First-principles data

HgBe$_{2}$Te$_{3}$(100) surface (Pmn2$_{1}$) was studied in r²SCAN+rVV10, where its surface energy per unit area equals 0.37 J m⁻². Within r2SCAN meta-GGA, CaNi$_{9}$Rh$_{3}$Ge$_{2}$As$_{5}$ (Pm) is found to have a formation energy from the elements of -0.46 eV per atom. Within HSE06+D3, Ag$_{2}$CuPSe$_{4}$ (P1) (spin-paired calculation) is found to have a calculated direct band gap of 1.73 eV and a density of 6.01 g/cm³. Within r2SCAN meta-GGA, the (100) surface of K2CuAsS4 (I-4) is found to have an ionization potential of 5.19 eV. LaOsAl2 (Cmcm) was studied in GGA-PBEsol, where its density equals 7.95 g/cm³, its E$_{hull}$ (compound itself excluded from the hull) equals 37 meV per atom and its density of states at the Fermi level equals 0.55 per eV per atom. A H interstitial defect ($\mathrm{H_{i}}$) in Mo$_{5}$TcGe$_{6}$Si$_{6}$ (P2/c) was studied in r2SCAN meta-GGA, where its H binding energy (one added atom) equals -1.25 eV, its effective volume of one added hydrogen atom equals 3.7 Å³ and its change in total magnetic moment of the cell on adding one H atom equals 0.00 μ_B. Ti$_{7}$MoN$_{8}$ (Amm2) was studied in r2SCAN meta-GGA, where its density equals 5.90 g/cm³, its atomization energy per atom equals 6.53 eV per atom and its density of states at the Fermi level equals 0.432 per eV per atom. NbFe$_{2}$Ni$_{8}$Ga$_{5}$(221) surface (P4/mmm) was studied in r2SCAN meta-GGA, where its surface energy per unit area equals 1.88 J m⁻². Within HSE06 hybrid DFT, SrZrW$_{2}$N$_{6}$ (C2/c) is found to have a calculated direct band gap of 3.12 eV, a calculated E$_{g}$ (with SOC) of 2.79 eV, a density of 7.15 g/cm³ and an E$_{hull}$ (compound itself excluded from the hull) of -61 meV per atom. Within r2SCAN meta-GGA, La$_{3}$SbN (P6$_{3}$/mmc) (remark: the magnetic order is undecided) is found to have a maximum on-site magnetic moment of 0.05 μ_B, a saturation magnetization of 0.05 T and a Fermi-level spin polarization magnitude of 32 %. Within r2SCAN meta-GGA, Cu$_{12}$Sb$_{3}$AsS$_{16}$ (Amm2) is found to have a modulus of rigidity of 31 GPa and a Young modulus of 82 GPa. UTiNi$_{2}$H$_{6}$ (Amm2) was studied in r2SCAN meta-GGA, where its V/N equals 8.1 Å³ per atom. Within r2SCAN meta-GGA, Li$_{2}$PdGa (F$\bar{4}$3m) is found to have a bulk elastic modulus of 75 GPa. Ag$_{2}$Te$_{3}$O$_{8}$ (P2$_{1}$2$_{1}$2$_{1}$) was studied in HSE06 hybrid DFT, where its calculated direct band gap equals 2.87 eV and its calculated E$_{g}$ (with SOC) equals 2.83 eV. Within r2SCAN meta-GGA, CsY2Ru6Ge4As2 (I4/mmm) is found to have a bulk elastic modulus of 79 GPa. Mn$_{2}$CrSbO$_{6}$ (P2$_{1}$/c) was studied in r²SCAN+U, where its maximum on-site magnetic moment equals 4.21 μ_B, its saturation magnetization equals 0.00 T and its energy gain of the FM state over the most stable alternative spin configuration equals -20 meV per magnetic atom. Measurements on it find an ordered moment of 4.8 μB (for Mn, 2 K, neutron powder diffraction). CoNi$_{2}$OsRh$_{2}$IrPt$_{3}$ (P4mm) was studied in r2SCAN meta-GGA, where its density equals 16.63 g/cm³, its E$_{hull}$ (compound itself excluded from the hull) equals 31 meV per atom, its atomization energy per atom equals 5.78 eV per atom and its density of states at the Fermi level equals 0.91 per eV per atom. Within r2SCAN meta-GGA, Th4Te5 (I4/m) is found to have a magnetic moment per atom of 0.00 μB per atom. Within HSE06 hybrid DFT, Li$_{3}$Ga$_{2}$N$_{3}$ (P6$_{3}$mc) is found to have a V/N of 9.6 Å³ per atom. Within r²SCAN+U, Cu$_{2}$HfO$_{4}$ (I4$_{1}$/a) (remark: the magnetic order is undecided) is found to have a maximum on-site magnetic moment of 0.64 μ_B, a saturation magnetization of 0.00 T and an energy gain of the FM state over the most stable alternative spin configuration of 0.0 meV per magnetic atom. CuTi$_{6}$N$_{3}$S$_{6}$ (P$\bar{3}$1m) was studied in r2SCAN meta-GGA, where its V/N equals 14.3 Å³ per atom. Within r2SCAN meta-GGA, PbHf$_{4}$Zr$_{3}$O$_{16}$ (P1) is found to have a formation energy from the elements of -3.39 eV per atom. BaLa3Zn4 (Im-3m) was studied in r2SCAN meta-GGA, where its density equals 6.07 g/cm³, its E$_{hull}$ (compound itself excluded from the hull) equals 69 meV per atom, its atomization energy per atom equals 2.71 eV per atom and its density of states at the Fermi level equals 1.01 per eV per atom. Sr$_{2}$Ca$_{2}$PtSbTe$_{3}$ (P6$_{3}$/mmc) was studied in r2SCAN meta-GGA, where its formation energy from the elements equals -1.65 eV per atom. In$_{9}$B$_{28}$N$_{37}$ (P3) was studied in r2SCAN meta-GGA, where its density equals 3.70 g/cm³, its E$_{hull}$ (compound itself excluded from the hull) equals 68 meV per atom and its atomization energy per atom equals 6.03 eV per atom. Within r2SCAN meta-GGA, monocalcium aluminate(130) surface (Cmcm) (remark: on (130), C next to Al, H to Al and O) is found to have a kinetic barrier to dissociative adsorption of CH$_{4}$ gas with the r2SCAN meta-GGA of 0.91 eV, a kinetic barrier to dissociation of surface-bound CH$_{4}$ with the r2SCAN meta-GGA of 1.05 eV and a r2SCAN saddle-point energy for CH$_{4}$ dissociation of 0.91 eV. PdInTe4 (C2/c) was studied in r²SCAN+rVV10, where its magnetic moment per atom equals 0.00 μB per atom. orthorhombic Ni$_{4}$B$_{3}$(302) surface (spin-paired calculation) was studied in GGA-PBEsol, where its surface energy per unit area equals 2.65 J m⁻². MoTe(52$\bar{7}$0) surface (P6$_{3}$/m) was studied in DFT-LDA, where its WF equals 5.03 eV. Within r2SCAN meta-GGA, the (02-21) surface of WB6O12 (R-3) is found to have a surface energy per unit area of 0.41 J m⁻². La$_{2}$ReO$_{5}$ (I4/m) was studied in r²SCAN+rVV10, where its density equals 7.57 g/cm³, its E$_{hull}$ (compound itself excluded from the hull) equals -38 meV per atom and its atomization energy per atom equals 6.94 eV per atom. Within DD-RSH-CAM with spin-orbit coupling, Cu$_{2}$GaBTe$_{4}$ (I$\bar{4}$) is found to have a calculated bandgap energy of 1.43 eV.